Computed values

Q: What does DFT (r2SCAN) give for a Cd_Ca center in tetragonal CaHfNi2 (P4/mmm) (Cd doping level: 25%)?
A: The density of states within about 0.4 eV of the Fermi energy is 0.582 states/eV per atom.

Task: estimate the HSE12s+SOC result for the (100) facet of orthorhombic Ca2Pd2Ag (Immm) (d_slab = 4.5 Å) (remark: doubtful).
Answer: density of states within about 0.2 eV of the Fermi energy 0.412 states/eV per atom

Task: estimate the hybrid DFT (HSE06) result for the (110) facet of tetragonal Hf3Zr2CN4 (I4mm) (d_slab = 9.1 Å).
Answer: calculated E_g 0.00 eV

Q: What does DFT (r2SCAN) give for a Sn_Pt center in pyrite platinum pernitride (sublattice concentration 1/8)?
A: The a-axis length is 4.856 Å, the avg. dopant–NN distance (6 neighbors) is 2.157 Å and the relative change in volume per atom is 2.258 %.

Q: What does DFT (r2SCAN) give for the (100) facet of tetragonal CaPtZnAl2 (I4mm) (d_slab = 8.2 Å)?
A: The calculated E_g is 0.00 eV.

Q: What does r²SCAN+SOC give for CaPt2AlSi (P4/nmm)?
A: The density of states within about 0.2 eV of the Fermi energy is 0.543 states/eV per atom.

Task: estimate the DFT (r2SCAN) result for a slab cut parallel to the (10-10) plane of Sc2InN (ca. 14 Å thick, in the ordered crystal's own setting, outermost In sites occupied by Ga).
Answer: density of states within about 0.2 eV of the Fermi energy 0.629 states/eV per atom

Q: What does MS-PBEl give for a Sb_Nb center (site 3 of 4) in tetragonal Ta3Nb4CN6 (I4mm) (Sb doping level: 25%)?
A: The density of states within about 0.4 eV of the Fermi energy is 0.438 states/eV per atom.

Task: estimate the SOGGA result for CaMgW2O8 (I-4) (remark: doubtful).
Answer: effective mass of electrons 2.44 m₀

Q: What does DFT-PBEsol give for Ti5Mn4Ru (P4/mmm)?
A: The magnetization M is 0.22 Bohr magnetons per atom.

When IrCuB (Fdd2) is measured, a = 8.728, b = 9.963, c = 6.483 Å (diffraction, on the paper's own axes).
Q: What does DFT-PBEsol give for orthorhombic IrCuB (Fdd2)?
A: The a-axis length is 8.604 Å, the lattice parameter b is 9.849 Å and the lattice parameter c is 6.507 Å.

Task: estimate the MEAM (force field) result for the (11-20) facet of rhombohedral Co3Cu (R-3m) (d_slab = 6.1 Å).
Answer: specific surface energy 1.95 J/m2

Q: What does vdW-DF-C09 give for the (100) facet of monoclinic PtCu3Zn (C2/m) (d_slab = 8.2 Å)?
A: The specific surface energy is 2.17 J/m2.

Task: estimate the r²SCAN+SOC result for a neutral V_Ru center in orthorhombic NbRuRhPt (Pmmm) (32-atom simulation cell).
Answer: density of states within about 0.4 eV of the Fermi energy 0.569 states/eV per atom

Q: What does r²SCAN+D3(BJ)-ATM give for a neutral V_Ti center (6-fold site) in orthorhombic Ti3Nb3Si4 (Amm2) (30-atom simulation cell)?
A: The density of states within about 0.4 eV of the Fermi energy is 0.508 states/eV per atom.

Task: estimate the DFT (r2SCAN) result for a Li_Zn center in tetragonal PdCuZnAl (P4mm) (sublattice concentration 1/8).
Answer: density of states within about 0.4 eV of the Fermi energy 0.264 states/eV per atom

Task: estimate the DFT (r2SCAN) result for the (100) surface of W3Mo (I4/mmm) (6.7 Å film) (remark: doubtful).
Answer: density of states within about 0.2 eV of the Fermi energy 0.732 states/eV per atom

Task: estimate the DFT-PBEsol result for tetragonal Au8Ag (I4/mmm) (remark: without LO-TO splitting).
Answer: highest-frequency Γ mode without LO–TO splitting 146 1/cm

Q: What does DFT (r2SCAN) give for the (11-20) facet of trigonal PbMn2Cl6 (P-31m) (d_slab = 9.7 Å)?
A: The mean distance to the closest neighbouring atom is 2.514 Å, the film thickness measured between the outermost atomic centers is 8.866 Å and the minimum distance between any two atoms is 2.427 Å.

Task: estimate the hybrid DFT (HSE06) result for Li3AsSSe3 (Cm) (remark: doubtful).
Answer: effective mass of electrons 0.90 m₀

Q: What does hybrid DFT (HSE06) give for an O_Cl center in a sheet of TeAsCl (sublattice concentration 1/12) (remark: doubtful: it includes the strain energy of another functional's geometry)?
A: The ΔE_sub is 0.61 eV.

Task: estimate the DFT (r2SCAN) result for a Pb_Al center in tetragonal Ni3ZnAl2 (P4/mmm) (sublattice concentration 1/8).
Answer: density of states within about 0.4 eV of the Fermi energy 0.486 states/eV per atom

Task: estimate the DFT (r2SCAN) result for a slab cut parallel to the (10-10) plane of Ca2Cu3 (~11 Å thick, outermost Ca replaced by Eu) (remark: doubtful).
Answer: density of states within about 0.2 eV of the Fermi energy 0.535 states/eV per atom

Task: estimate the DFT-PBEsol result for monoclinic In4Ta3NbO16 (C2).
Answer: energy of mixing ΔE_mix (reference states: InTaO4 and InNbO4, both in space group C2) -0.272 meV atom⁻¹